Calculated properties

Q: What does PBE+D3(BJ) give for Mg₂GeSnN₄ (space group Pc, #7) (+1% isotropic strain within the (001) plane)?
A: The average volume per atom is 13 A^3/atom.

Task: estimate the DFT-LDA result for TaWSe2Te2 (space group P-6m2).
Answer: density of electronic states g(E) within roughly 0.2 eV on either side of the Fermi level 0.547 states/eV per atom

Q: What does DFT (PBEsol) give for GeSnO₄ (space group P4̄m2, #115) (at the lattice parameters of HfSnO₄)?
A: The average nearest-neighbour interatomic distance is 1.990 Å and the mean bond length between the Ge site and its 4 nearest neighbours is 1.964 Å.

Task: estimate the DFT (PBE) result for EuReSbBi (space group I4/mmm, #139) (remark: doubtful).
Answer: density of electronic states g(E) within roughly 0.2 eV on either side of the Fermi level 0.970 states/eV per atom and spin polarization ratio near the Fermi energy 34.09 %

Task: estimate the MACE-MPA-0 (machine-learned potential) result for HfSnSi₂O₈ (space group Immm, #71).
Answer: formation energy -2.6 eV per atom

Task: estimate the MACE-MPA-0 (machine-learned potential) result for Ga₂Sb₂Se₃Te₃ (space group C2/m, #12).
Answer: B_0 16 GPa

Q: What does DFT-LDA give for a two-dimensional structure of VS₂ (at the lattice parameters of VSe₂)?
A: The spin polarization ratio near the Fermi energy is 1.33 % and the maximum local spin moment is 0.139 Bohr magnetons.

Q: What does DFT (PBEsol) give for C40 TaSi₂?
A: The density of electronic states g(E) within roughly 0.2 eV on either side of the Fermi level is 0.366 states/eV per atom.

Task: estimate the DFT (PBE) result for Nb2Si2CGe3 (space group Amm2).
Answer: density of electronic states g(E) within roughly 0.2 eV on either side of the Fermi level 0.682 states/eV per atom

Task: estimate the DFT-LDA result for NaFeO2 (space group R-3m) (spins ferromagnetic).
Answer: average volume per atom 9 A^3/atom
As measured, NaFeO2 (Pna21) has a volume of 13.60 Å³/atom (diffraction).

Task: estimate the GFN1-xTB (tight binding) result for Ge3Si (space group R3m) (-2.25% biaxial strain in the (0001) plane, other dimensions held).
Answer: min. optical phonon freq. at Γ (imag. as negative) 51.63 cm⁻¹

Task: estimate the PET-MAD-S 1.6 (machine-learned potential) result for Au4NI (space group I-4m2).
Answer: average volume per atom 20 A^3/atom

Task: estimate the DFT-LDA result for Ga₂AsBr (space group R3m, #160) (-0.5% isotropic strain within the (0001) plane).
Answer: strain energy 0.353 meV per atom and mean biaxial stress (tension positive) -0.442 GPa

Q: What does MACE-MPA-0 (machine-learned potential) give for 4H-Ge (space group P63/mmc) (+1.5% biaxial strain in the (10-10) plane) (remark: without LO-TO splitting)?
A: The highest phonon wavenumber at q = 0 (without LO–TO splitting) is 267 cm⁻¹.
In the lab, unstrained Ge (diamond type, Fd-3m) shows a highest zone-centre phonon of 301 cm⁻¹ (Raman scattering).

Task: estimate the LAK result for LiZr₂NiIn (space group Cmmm, #65).
Answer: average volume per atom 19 A^3/atom

Q: What does MS2 give for Ag2CuSn (space group Fm-3m) (remark: doubtful: it includes the strain energy of another functional's geometry)?
A: The formation energy is 0.1 eV per atom.

Q: What does MACE-MPA-0 (machine-learned potential) give for Ge₂Si₃C₃Sn₂ (space group R3m, #160) (+0.8% isotropic strain within the (0001) plane)?
A: The average volume per atom is 17 A^3/atom.

Task: estimate the CHGNet 0.3.0 (machine-learned potential) result for Li2FeO2 (space group P-3m1).
Answer: min. optical phonon freq. at Γ (imag. as negative) 169.2 cm⁻¹

Task: estimate the DFT (PBEsol) result for TaNb5AsP5 (space group Cm) (+1.5% biaxial strain in the (010) plane).
Answer: calculated VBM–CBM gap 0.0 eV

Task: estimate the PBEsol+D3(BJ) result for Ga₂PAs (space group P3m1, #156).
Answer: B_0 79 GPa

Q: What does DFT (PBEsol) give for a sheet of GeSe (+0.75% uniaxial strain along a shortest lattice vector)?
A: The unit-cell parameter a is 3.971 Å, the b-axis length is 4.030 Å, the average nearest-neighbour interatomic distance is 2.504 Å, the separation of the outermost nuclei along the surface normal is 2.651 Å, the shortest Se–neighbor distance in the first coordination shell is 2.504 Å and the distance from Se to its farthest first-shell neighbor is 2.680 Å.

Q: What does PET-OMat-S (machine-learned potential) give for V4WCN4 (space group P3m1)?
A: The B_0 is 335 GPa.

Q: What does DFT (PBEsol) give for FePtPd₂ (space group Fm3̄m, #225) (pressurized to 8 GPa)?
A: The unit-cell parameter a is 6.048 Å, the crystallographic density D_x is 13.92 g/cc, the average nearest-neighbour interatomic distance is 2.619 Å, the shortest Fe–neighbor distance in the first coordination shell is 2.619 Å, the distance from Fe to its farthest first-shell neighbor is 2.619 Å and the volumetric change is -3.486 %.

Q: What does DFT (PBEsol) give for FePt₃ (space group P4/mmm, #123) (pressurized to 3 GPa)?
A: The density of electronic states g(E) within roughly 0.4 eV on either side of the Fermi level is 0.892 states/eV per atom and the maximum local spin moment is 3.289 Bohr magnetons.
As measured, FePt3 (Pm-3m) at ambient pressure has an ordered moment of 3.3 μB (for Fe).

Q: What does r2SCAN meta-GGA give for MnPtTe₂ (space group Pmma, #51) (under uniaxial strain of +2% in the [100] direction) (remark: doubtful: it relaxed to a cell whose proportions differ from the given one's by over 8%)?
A: The density of electronic states g(E) within roughly 0.2 eV on either side of the Fermi level is 0.537 states/eV per atom, the spin polarization ratio near the Fermi energy is -3.58 %, the maximum local spin moment is 4.270 Bohr magnetons, the strain energy is 0.393 meV per atom and the σ_uniaxial (tensile > 0) is 0.345 GPa.

Q: What does DFT-LDA give for fluorite HfO₂?
A: The formation energy is -4.0 eV per atom.
When HfO2 (monoclinic, P21/c) is measured, the formation enthalpy is -1144.7 kJ/mol (298 K).

Q: What does DFT (PBE) give for ScHfN₂F (space group P6̄m2, #187)?
A: The average volume per atom is 13 A^3/atom.

Q: What does r2SCAN meta-GGA give for Pt2Pd2GeSi3 (space group Pm) (at 5 GPa)?
A: The unit-cell parameter a is 5.577 Å, the b-axis length is 3.545 Å, the length of lattice vector c is 6.025 Å, the crystallographic density D_x is 10.59 g/cc, the average nearest-neighbour interatomic distance is 2.427 Å and the shortest Pt–neighbor distance in the first coordination shell is 2.411 Å.

Q: What does MACE-MPA-0 (machine-learned potential) give for CrMnV₂O₈ (space group C2/m, #12) (+1% isotropic strain within the (001) plane)?
A: The strain energy is 1.490 meV per atom and the mean biaxial stress (tension positive) is 1.889 GPa.

Q: What does DFT (PBEsol) give for half-Heusler MgCuSb (-0.75% isotropic strain within the (001) plane)?
A: The average volume per atom is 19 A^3/atom.
Experiment gives unstrained MgCuSb (F-43m) a volume of 19.55 Å³/atom (diffraction).

Q: What does DFT (PBEsol) give for brookite (TiO₂) (-1.2% isotropic strain within the (001) plane)?
A: The unit-cell parameter a is 5.069 Å, the b-axis length is 9.074 Å, the length of lattice vector c is 5.516 Å, the crystallographic density D_x is 4.182 g/cc, the average nearest-neighbour interatomic distance is 1.874 Å and the shortest O–neighbor distance in the first coordination shell is 1.859 Å.
In experiments on TiO2 (oP24, Pbca), a = 9.19 Å (on the paper's own axes). In experiments on unstrained TiO2 (brookite, Pbca), the density is 4.14 g/cm³.

Q: What does revTPSS give for ilmenite-type MnGeO₃ (space group R3̄, #148) (under uniaxial strain of -3.6% in the [0001] direction)?
A: The calculated E_g^dir is 1.196 eV.